{"compound": "Y2SH4", "space_group": "R-3m", "method": "LDA", "minimum optical phonon frequency ω_min at the Γ point (imaginary modes negative) [cm-1]": 120.4}
{"compound": "tetragonal ordered Zn0.8Hg0.2O", "space_group": "I4/m", "method": "PBEsol", "remark": "without LO-TO splitting", "highest-frequency Γ mode without LO–TO splitting [cm-1]": 542}
{"compound": "cubic trivanadium silicide", "system": "-3% uniaxial strain along [110]", "method": "PBEsol+DMFT", "maximum dynamically screened moment of a d shell in the paramagnetic state [μB]": 0.269, "maximum short-time (τ = 0) d-shell moment [μB]": 1.871, "mass enhancement factor": 1.280}
{"compound": "Ti3Rh2Pt", "space_group": "P4/mmm", "method": "PBEsol", "N(E) within ~0.2 eV of EF [states/eV per atom]": 1.112, "VRH shear modulus G [GPa]": 61.19, "E_VRH [GPa]": 167.3, "single-crystal elastic constant C11 [GPa]": 295.0, "single-crystal elastic constant C12 [GPa]": 138.8, "single-crystal elastic constant C13 [GPa]": 183.2}
{"compound": "tetragonal ordered In0.75Al0.25P", "space_group": "I-42m", "system": "-2.4% biaxial strain in the (100) plane", "measured": "In0.75Al0.25P (alloy, P63mc): band gap = 2.05 eV (nanostructure, 300 K, cathodoluminescence)", "method": "HSE06", "theoretical Eg [eV]": 2.04}
{"compound": "tetragonal WPd3Cu2 intermetallic", "space_group": "P4/mmm", "method": "PET-OMAD-S (machine-learned potential)", "K0 [GPa]": 194}
{"compound": "LaSc2In3", "space_group": "P4/mmm", "method": "PBEsol", "K0 [GPa]": 66}
{"compound": "monoclinic Ba2 Cl2 Hg1 O2", "space_group": "C2/m", "method": "PBEsol", "elastic Debye temperature θD [K]": 183.2}